{"compound": "(11-20) ordered Sn0.25Si0.75 surface", "space_group": "R3m", "system": "slab thickness 6.1 Å, H-passivated", "method": "HSEsol", "calculated smallest valence-to-conduction band gap at the same k-point [eV]": 2.045}
{"compound": "monteponite (CdO)", "method": "GGA-PBEsol", "volume per atom [Å^3/atom]": 13.0, "experimental value": "volume = 12.94 Å³/atom (diffraction)"}
{"compound": "PbHgSe2", "space_group": "R3m", "method": "r2SCAN+D3(BJ)", "unit-cell edge length a [Å]": 4.338, "lattice parameter c [Å]": 24.07, "D_calc [g/cm3]": 7.185, "mean nearest-neighbour (NN) spacing [Å]": 2.707, "mean layer spacing [Å]": 8.024}
{"compound": "HfTiWVO8", "space_group": "Pm", "method": "MACE-MPA-0 (machine-learned potential)", "compression modulus [GPa]": 108}
{"compound": "(010) NbWMoC3 surface", "space_group": "Amm2", "system": "slab thickness = 8.9 Å", "method": "PET-OMat-S (machine-learned potential)", "surface energy σ [J m-2]": 3.12}
{"compound": "SiGe2N4", "space_group": "P21/m", "method": "GGA-PBE", "calculated largest eigenvalue gap in the neighborhood of the Fermi level [eV]": 2.998, "calculated E_gap (HOMO-LUMO) [eV]": 2.998}
{"compound": "CaAu2Cd", "system": "slab cut parallel to the (110) plane, film thickness ~7 Å", "method": "GGA-PBEsol", "unit-cell edge length a [Å]": 4.863, "cell parameter along the b axis [Å]": 6.877, "mean nearest-neighbour (NN) spacing [Å]": 2.902, "out-of-plane distance between the outermost atoms [Å]": 5.204}
{"compound": "karelianite (V2O3)", "system": "(0001) face, slab thickness = 9.5 Å", "method": "GGA-PBEsol", "surface energy σ [J m-2]": 1.86}